{"formula": "rhombohedral NaNCO", "sg": "R3m", "case": "2.5 GPa", "xc": "LDA", "computed band gap E_g [eV]": 4.37}
{"formula": "trigonal GaAl2N3", "sg": "P3m1", "case": "under biaxial strain of -3% in the (0001) plane, other dimensions fixed", "measured": "GaAl2N3 (alloy, P63mc): band gap 4.87 eV (film, optical transmittance and reflectance)", "xc": "HSE", "computed band gap E_g [eV]": 4.14}
{"formula": "cubic cesium calcium hydride (CsCaH3)", "sg": "Pm-3m", "xc": "GGA-PBEsol", "effective mass of electrons [m₀]": 0.44}
{"formula": "ZnSiN2", "sg": "R3m", "case": "+4.5% biaxial strain in the (11-20) plane, other dimensions held", "xc": "GGA-PBE", "computed minimum vertical band gap [eV]": 0.304}
{"formula": "rock-salt rubidium iodide", "sg": "Fm-3m", "case": "4 GPa", "measured": "RbI (Fm-3m) at ambient pressure: volume 49.47 Å³/atom (diffraction)", "xc": "PET-OMAD-S (machine-learned potential)", "volume per atom [Å³/atom]": 39.2}
{"formula": "trigonal In3STe2", "sg": "P-3m1", "xc": "GGA-PBEsol", "formation energy from the elements [eV/atom]": -0.32}
{"formula": "tetragonal lanthanum aluminum germanide (LaAlGe)", "sg": "I41md", "case": "+3.6% (001) biaxial strain", "measured": "unstrained LaAlGe (LaPtSi-type tetragonal, I41md): a = 4.334, c = 14.81 Å (single crystal, 250 K, single-crystal x-ray diffraction)", "xc": "GGA-PBEsol", "lattice constant a [angstrom]": 4.464, "length of lattice vector c [angstrom]": 14.43, "crystallographic density D_x [g/cm^3]": 5.507, "average nearest-neighbor distance [angstrom]": 2.715, "min. Al–1NN distance [angstrom]": 2.452, "d_max from Al to its first coordination shell [angstrom]": 2.514}
{"formula": "PtCuAl3", "sg": "P3m1", "xc": "SevenNet-0 (machine-learned potential)", "bulk modulus B_0 [GPa]": 125}
{"formula": "AlBN2", "sg": "R3m", "case": "-3% biaxial strain in the (11-20) plane, other dimensions held", "xc": "PET-OMAD-S (machine-learned potential)", "ΔE vs. the undeformed cell [meV/atom]": 31.82, "avg. in-plane stress (+ = tension) [GPa]": -22.15}
{"formula": "hexagonal YAuGa", "sg": "P63/mmc", "xc": "r²SCAN", "volume per atom [Å³/atom]": 20.8}
{"formula": "cubic CsSrCl3", "sg": "Pm-3m", "xc": "r²SCAN", "crystallographic density D_x [g/cm^3]": 2.981, "average nearest-neighbor distance [angstrom]": 3.069, "lattice constant a [angstrom]": 5.668, "average Sr-site bond length (6 nearest neighbors) [angstrom]": 2.834}
{"formula": "γ-TiAl", "sg": "P4/mmm", "case": "at 20 GPa", "xc": "GGA-PBEsol", "in-plane ρλ product [10⁻¹⁶ Ω m²]": 7.067, "ρλ figure of merit for c-axis transport [10⁻¹⁶ Ω m²]": 9.235}
{"formula": "cubic TiPtSi", "sg": "F-43m", "xc": "PBEsol0", "computed minimum vertical band gap [eV]": 3.508}
{"formula": "hcp silver", "case": "+0.5% (0001) biaxial strain", "xc": "GGA-PBEsol", "relative change in the (0001) interplanar spacing [%]": -0.429}
{"formula": "zinc-blende cadmium selenide", "measured": "CdSe (P63mc): volume 28.05 Å³/atom (diffraction)", "xc": "PBE+D3", "volume per atom [Å³/atom]": 28.8}
{"formula": "cubic sodium telluride (Na2Te)", "sg": "Fm-3m", "case": "-1.6% (001) biaxial strain", "xc": "GGA-PBE", "effective mass of electrons [m₀]": 0.22}